r²SCAN+SOC gives SnCu3 (P6_3/mmc, #194) (-2% biaxial strain in the (0001) plane) a mean in-plane stress (negative in compression) of -3.238 GPa.
DFT (r2SCAN) gives TiZnY2O6 (R-3, #148) a D_calc of 5.554 g/cm^3, a mean NN distance of 2.013 Å, a lattice parameter a of 5.514 Å, a cell parameter along the c axis of 13.18 Å and a mean bond length between the Y site and its 3 nearest neighbours of 2.208 Å.
As measured, BP (F-43m) has a band gap of 2.1 eV. WC predicts that wurtzite BP (P6_3mc, #186) has a theoretical energy band gap of 0.94 eV.
DFT (PBEsol) gives Mg2MnHf3Ir6 (Immm) an atomic volume of 15.7 Å^3/atom.
DFT (PBEsol) gives Cu2SrSiS4 (I-42m, #121) a Voigt–Reuss–Hill shear modulus of 21.72 GPa, a Young's modulus E in the Hill approximation of 58.70 GPa, an elastic constant C11 of 118.3 GPa, an elastic constant C12 of 77.88 GPa and an elastic constant C13 of 58.37 GPa.
DFT-LDA gives Zr2C (Fd-3m, #227) (on the lattice of Ti2C) a density of states within about 0.4 eV of the Fermi energy of 0.623 states/eV per atom.
hybrid DFT (HSE06) gives BaSrTi2N4 (I-4) (remark: doubtful: it includes the strain energy of another functional's geometry) an enthalpy of mixing ΔH_mix from the I-42d end members BaTiN2 and SrTiN2 of 12.99 meV atom⁻¹.
In the lab, ScPO4 (I41/amd) shows a volume of 10.50 Å³/atom (diffraction). r²SCAN+D3(BJ) predicts that ScPO4 (P2_1/c, #14) has an atomic volume of 9.1 Å^3/atom.
DFT (r2SCAN) predicts that Sn2CaS3 (I4/mmm, #139) has an atomic volume of 24.3 Å^3/atom.
CAM-B3LYP gives ordered SrSe0.25Te0.75 (Cmmm, #65) (remark: without LO-TO splitting) a highest-frequency Γ mode without LO–TO splitting of 159 cm⁻¹.
DFT (PBEsol) gives Co3TaTi4 (P4/mmm, #123) an atomic volume of 13.7 Å^3/atom.
DFT (PBEsol) predicts that Mg4LaY (F-43m) has a theoretical energy band gap of 0.00 eV.